Computed values

Task: estimate the DFT (r2SCAN) result for Hf2ZrSe5S (Cm).
Answer: cell volume per atom 25.3 Å³ per atom

Q: What does hybrid DFT (HSE06) give for TaInSe2 (P-6m2)?
A: The cell volume per atom is 23.8 Å³ per atom.

Q: What does DFT (r2SCAN) give for Cu2AlSi (Fm-3m)?
A: The cell volume per atom is 13.0 Å³ per atom.

Q: What does MACE-MPA-0 (machine-learned potential) give for NiAg5 (Cmmm)?
A: The cell volume per atom is 16.8 Å³ per atom.

Q: What does HISS give for CaNiGeSi2 (I4mm)?
A: The cell volume per atom is 16.3 Å³ per atom.

Q: What does SevenNet-0 (machine-learned potential) give for IrNiCu (I4mm)?
A: The cell volume per atom is 12.4 Å³ per atom.

Task: estimate the DFT-PBEsol result for CsInTe2 (C2).
Answer: cell volume per atom 49.3 Å³ per atom
Measurements on CsInTe2 (C2/c) find a volume of 42.56 Å³/atom (293 K, diffraction).

Q: What does PET-OMat-S (machine-learned potential) give for Hg4SiGe3Te4 (P3m1) (-0.75% (0001) biaxial strain)?
A: The cell volume per atom is 29.5 Å³ per atom.

Task: estimate the DFT (r2SCAN) result for MgGa2Se2Te2 (P1).
Answer: cell volume per atom 29.1 Å³ per atom

Q: What does DFT (LDA) give for Be4CdTe5 (I-4m2)?
A: The cell volume per atom is 23.5 Å³ per atom.

Q: What does hybrid DFT (HSE06) give for ZnTl2SnSb4 (I-42m)?
A: The cell volume per atom is 34.3 Å³ per atom.

Q: What does r2SCAN-L give for BaCuAl2 (R-3m)?
A: The cell volume per atom is 24.6 Å³ per atom.